Simulation summary

MgZnO2 (R-3m), +2% uniaxial strain along [1-100] by GGA-PBEsol → cell length c 14.56 Å, theoretical density 5.244 g/cc, average distance from each atom to its closest neighbor 2.106 Å, minimum first-shell coordination distance d$_{min}$ of O 2.099 Å, longest O bond length in the first coordination shell 2.186 Å, average transverse strain -0.503 %
Mg$_{7}$Li (#187), -0.5% biaxial strain in the (0001) plane by CHGNet 0.3.0 (machine-learned potential) → lowest zone-center optical phonon frequency (negative if imaginary) 60.76 1/cm
BeBr$_{2}$ (#72), +1.5% uniaxial strain along [001] by PBE+D3(BJ) → ΔE vs. the undeformed cell 0.790 meV per atom, σ$_{uniaxial}$ (tensile > 0) 0.720 GPa
wurtzite ZnSe, -0.75% biaxial strain in the (0001) plane by PET-OMat-S+D3(BJ) (machine-learned potential) → volume 22.4 Å³ per atom [experiment: unstrained ZnSe (P63mc): volume 22.39 Å³/atom (diffraction)]
ZnCdSe$_{2}$ (#160) by LDA → volume 24.2 Å³ per atom
rock-salt MgS (#225), -2% biaxial strain in the (001) plane by LDA → computed direct gap E$_{g}$,dir 4.001 eV
Zn$_{2}$MgO$_{3}$ (#186), +1.6% uniaxial strain along [1-100] by PET-OMAD-S (machine-learned potential) → ΔE vs. the undeformed cell 1.088 meV per atom, σ$_{uniaxial}$ (tensile > 0) 1.884 GPa
Zn$_{2}$CdMgO$_{4}$ (#6), +2% uniaxial strain along [001], other dimensions held by MACE-MPA-0 (machine-learned potential) → ΔE vs. the undeformed cell 2.621 meV per atom, σ$_{uniaxial}$ (tensile > 0) 3.109 GPa